lead orthostannate in Pbam | HSE06+D3 | cell volume per atom 16.9 Å3/atom
Cs2AuTl2In4 in I4/mmm | r2SCAN+rVV10 | magnetic moment per atom 0.00 μB per atom
Zn2Ge3O8 in P4332 | hybrid DFT (HSE06) | formation energy -1.68 eV per atom
LiVMoO₆ in P1̄ | hybrid DFT (HSE06) | theoretical bandgap energy 4.33 eV
NiIn₃ in P4₂/mnm | DFT (r2SCAN) | cell volume per atom 21.1 Å3/atom
BiNbO5 in P21/c | DFT (r2SCAN) | theoretical bandgap energy 0.16 eV
W4BeB4 in C2/m, (11-2) surface | DFT (r2SCAN) | surface energy per unit area 2.44 J m-2
K₄PtSn₅Ge₄ in I4mm | r2SCAN+rVV10 | theoretical direct gap Eg^dir 1.26 eV
KTa(PO₄)₂(112̄) slab in C2/m | DFT (r2SCAN) | surface energy per unit area 0.46 J m-2
Sc₂TaN₃ in Pnma | DFT (r2SCAN) | shear modulus G 187 GPa | Young's modulus E 454 GPa
NaBa₂BiTe in P4/nmm | r2SCAN+rVV10 | formation energy -1.39 eV per atom
EuBi₁₀HfGe₁₂Te₃₆ in C2 | r2SCAN+rVV10 | cell volume per atom 34.0 Å3/atom
Mg₁₅AlTe₁₆ in C2/m | DFT (r2SCAN) | shear modulus G 12 GPa | Young's modulus E 33 GPa
NiCu6Zn8 in P-3m1 | DFT (r2SCAN) | formation energy -0.12 eV per atom
tetragonal BIT | DFT (r2SCAN) | magnetic moment per atom 0.00 μB per atom
LiCu₃I₄ in Pnma | HSE06+D3 | formation energy -0.51 eV per atom
Th₂GeAs in R3̄m | DFT (r2SCAN) | shear modulus G 54 GPa | Young's modulus E 138 GPa
Ba₇LaZn₄W₄O₂₄ in P4̄3m | DFT (r2SCAN) | formation energy -2.70 eV per atom
GaTaW8Se3S15 in P-3m1 | r2SCAN+rVV10 | formation energy -0.84 eV per atom
mohite (dicopper tin trisulfide) | DFT (r2SCAN) | formation energy -0.42 eV per atom [lab value: formation enthalpy -264 kJ/mol (from its formation enthalpy from sulphides)]
MnCdZn14Ge16As24P8 in P1 | DFT (r2SCAN) | maximum atomic magnetic moment μ_max 4.04 Bohr magnetons
CdAl2SnAs4 in I-4 | a fit to the RPA's screening (on r2SCAN's bands) | inverse screening radius 1.17 Å⁻¹
strontium metaniobate in Pbcn | hybrid DFT (HSE06) | static relative permittivity 17.3 [lab value: SrNb2O6 (P21/c): static permittivity 28 (polycrystal, 92% dense, 295 K, dielectric spectroscopy)]
ordered Ge₀.₅Si₀.₅B₃(010) slab in Imma | DFT (r2SCAN) | surface energy per unit area 1.99 J m-2